Simulation summary

Calculations on orthorhombic LiCeNF2 [Cmcm] with r²SCAN+rVV10 yield a volume of 12.3 Å³/atom.

Calculations on tetragonal Ba2RhH4 [I4/mmm] with PBEsol with the coupling to phonons yield a Sommerfeld coefficient γ of 6.26 mJ/(mol K²).

With r²SCAN+rVV10, we obtain for monoclinic Y8C3I9 [C2/m] a spin polarisation of the current, negative for the minority spin of 0.0 %, a root-mean-square Fermi velocity of 3.39 10⁵ m/s, a lowest plasma frequency of any direction of 0.37 eV, a resistivity times mean free path of 68.1 10⁻¹⁶ Ω m², a resistivity times mean free path, along the best axis of 23.9 10⁻¹⁶ Ω m² and a resistivity times mean free path, along the worst axis of 957.7 10⁻¹⁶ Ω m².

With r²SCAN+D4, we obtain for TiTaSe4 [P2/m] a volume of 22.4 Å³/atom.

Calculations on orthorhombic Li2BiInS4 [Imma] with r²SCAN yield a volume of 20.3 Å³/atom.

Calculations on rhombohedral Hf2NbHS6 [R3m] with r²SCAN+D4 yield a hole mass in the lightest direction of 0.34 mₑ, a holes' distance to the next band at their edge of 0.00 eV and a mean hole mass within the layers of 0.34 mₑ.

As measured, MoN (P63mc) has a volume of 10.01 Å³/atom (diffraction). With r²SCAN, we obtain for NbO-type molybdenum mononitride a volume of 11.4 Å³/atom.

With HSE, we obtain for rhombohedral B2C2O7 [R32] a calculated least direct gap of 6.71 eV.

Calculations on SrHgSn2O6 [Pmn21] (temperature: 300) with r²SCAN yield a share of the heat-carrying phonons' scattering that is by four-phonon collisions at 300 K by the Boltzmann equation in r2SCAN of 26 % and a free path beyond which half of the heat is carried at 300 K by the Boltzmann equation in r2SCAN of 2.4 nm.

Calculations on orthorhombic Be2ThB2O7 [Pnma] with r²SCAN yield a calculated band gap of 4.75 eV.

Calculations on orthorhombic Ba2TaO3N [Immm] with r²SCAN+rVV10 yield a net magnetic moment of 0.00 μB/atom.

With r²SCAN, from the Fermi surface, we obtain for WMnP [Pnma] a mean plasma frequency of 2.70 eV.

With r²SCAN+rVV10, we obtain for cubic KICl2 (potassium dichloroiodate(I)) [Pa-3] a calculated least direct gap of 2.69 eV.

Calculations on LiScSe2 [P3m1] with r²SCAN yield a static dielectric constant of 14.0.

With GGA-PBEsol, we obtain for DyPdBi [F-43m] a mean linear thermal expansion at 300 K in the full quasi-harmonic approximation by PBEsol of 11.7 10⁻⁶/K and a share of the other modes' expansion at 300 K that stiffening modes cancel, by PBEsol of 0.0 %.

With r²SCAN+rVV10, we obtain for Ge3As2Te6 [R-3m] a formation energy of -0.01 eV/atom.

With vdW-DF3-opt2, we obtain for trigonal SrPb3Te2I4 [P-3m1] a density of 6.16 g/cm³ and an energy above competing phases of 12 meV/atom.

With r²SCAN+rVV10, we obtain for hexagonal Cs6HgSe4 [P63mc] a largest coupling of a longitudinal thickness vibration of 7.9 %, a largest longitudinal piezoelectric strain coefficient of 44.6 pC/N, a largest longitudinal piezoelectric stress coefficient of 0.35 C/m², a largest transverse coefficient e31,f of a clamped film of 0.40 C/m², a largest longitudinal piezoelectric voltage coefficient of 468.6 mV m/N and a largest harvesting figure e31,f²/ε of 2.0 GPa.

With r²SCAN+rVV10, we obtain for LiZnAuBr4 [Pc] a volume of 28.4 Å³/atom.

Calculations on TaPtGa [F-43m] with HSE yield a calculated band gap of 1.65 eV.

Calculations on cubic ScZr3N4 [Pm-3m] with anisotropic Eliashberg theory in PBEsol yield a superconducting temperature by anisotropic Eliashberg theory of 3.5 K.

Calculations on monoclinic ThTi2O6 (thorium titanate) [C2/c] with r²SCAN yield a net magnetic moment of 0.00 μB/atom.

Calculations on BaLa2MgO5 [I4/mcm] with HSE yield a calculated band gap of 4.99 eV.

With r²SCAN+rVV10, we obtain for monoclinic TlLaSe3 [P21/m] a net magnetic moment of 0.00 μB/atom.

Calculations on ilmenite-type magnesium metastannate [R-3] with r²SCAN yield a hole mass in the heaviest direction of 3.31 mₑ, a holes' distance to the next band at their edge of 0.17 eV, an electrons' least distance to the next band, among the states near their edge of 3.20 eV, a holes' least distance to the next band, among the states near their edge of 0.00 eV, a distance from the electrons' edge to the other spin's of 0.00 eV and a distance from the holes' edge to the other spin's of 0.00 eV.

Calculations on tetragonal K2LaF5 [P4/mmm] with r²SCAN+rVV10 yield a volume of 18.0 Å³/atom.

With HSE, we obtain for LiSr2CoH6 [Fm-3m] a calculated band gap of 2.17 eV.

Calculations on LiMg4Au5Ge5 [I-4] (wavelength: 633, thickness: 10) with GGA-PBEsol yield a redness a* of 26, a yellowness b* of 12, a chroma C* of 29, a share of sunlight that a flat surface absorbs of 35 %, a transmittance of daylight through a film 10 nm thick of 59 % and a width of the hyperbolic range of photon energy of 0.00 eV.

Calculations on rhombohedral RbClO3 (rubidium chlorate) [R3m] with r²SCAN yield a net magnetic moment of 0.00 μB/atom.

With r²SCAN+U, we obtain for GdFeO3-type YTiO3 a formation energy of -3.60 eV/atom.

With r²SCAN+D4, we obtain for monoclinic BiAuO2 [C2/c] a density of 9.78 g/cm³.

Experiment gives FeO(OH) (Cmc21) a volume of 9.32 Å³/atom (diffraction). With r²SCAN+rVV10, we obtain for rhombohedral FeO(OH) (iron(III) oxide-hydroxide) [R3m] a volume of 9.2 Å³/atom.